With DFT-r2SCAN, we obtain for rutile (TiO₂) a volume of 10.4 Å³/atom. When TiO2 (P42/mnm) is measured, the volume is 10.39 Å³/atom (300 K, diffraction).
Calculations on SnAl₂SrO₆ in P4/mmm with DFT-PBE yield a volume of 10.8 Å³/atom.
Calculations on ordered GeS₀.₂₅Se₀.₇₅ in Pm (-2% biaxial strain in the (001) plane) with rev-vdW-DF2 yield a hole mass (harmonic mean over directions) of 0.284 m_e, an energy relative to the unstrained cell of 6.381 meV/atom and a mean in-plane stress, positive in tension of -2.260 GPa.
Calculations on AlTaO4 in Cmc21 with HSE06@PBE yield a calculated smallest direct gap of 5.103 eV.
Calculations on α-Ga4GeO8 in C2/m (+2.25% shear strain between [010] and [001]) with DFT-r2SCAN yield a calculated band gap of 2.95 eV.
Calculations on Cu₂MnK₃F₉ in P4/mmm with PBE+U yield a net magnetic moment of 0.20 μB/atom.
With PET-MAD-S 1.6 (machine-learned potential), we obtain for Co2Ni2As3P in Pmm2 (at 20 GPa) a volume of 12.0 Å³/atom.
Calculations on Sc₂LaS₄Br in P4/mmm (+3% shear strain between [001] and [100]) with DFT-PBEsol yield a lowest optical phonon at the zone centre (negative if imaginary) of 18.68 cm⁻¹.
With DFT (LDA), we obtain for InSc₆N₇ in Immm (at 6 GPa) a volume of 10.8 Å³/atom.
Calculations on HfGe2SiO8 in C2 with MACE-MPA-0 (machine-learned potential) yield a bulk modulus of 18 GPa.
Calculations on a sheet of GaTe with DFT-PBEsol yield a lattice constant a of 4.051 Å, a mean distance to the nearest neighbour of 2.551 Å, a height between the outermost atoms of 4.990 Å, a shortest distance from Ga to its first shell of neighbours of 2.437 Å and a longest distance from Ga to its first shell of neighbours of 2.664 Å.
With PET-OMAD-S (machine-learned potential), we obtain for ordered Hf₀.₅Ti₀.₅ in C2 a formation energy of 0.03 eV/atom.
Calculations on ordered Sn₀.₂₅Ge₀.₂₅Si₀.₅O₂ in C2 (+3% biaxial strain in the (001) plane) with PET-MAD-S 1.6 (machine-learned potential) yield an energy relative to the unstrained cell of 3.186 meV/atom and a mean in-plane stress, positive in tension of 1.076 GPa.
Calculations on ordered Cd₀.₅Hg₀.₅Se₀.₅Te₀.₅ in R3m with TPSS (remark: doubtful: it includes the strain energy of another functional's geometry) yield a formation energy of -0.30 eV/atom.
Calculations on a sheet of WSSe (+0.8% biaxial strain in its plane) with LAK (remark: doubtful) yield an ionization energy of 5.17 eV.
Calculations on Ni2Zn3Si in Fd-3m (at 3 GPa) with DFT-PBE yield a lattice constant a of 10.66 Å, a density of 7.498 g/cm³, a mean distance to the nearest neighbour of 2.402 Å, a shortest distance from Zn to its first shell of neighbours of 2.478 Å, a longest distance from Zn to its first shell of neighbours of 2.831 Å and a change in volume of -2.138 %. In the lab, Ni2Zn3Si (eta (unfilled Ti2Ni type), Fd-3m) at ambient pressure shows a = 10.718 Å.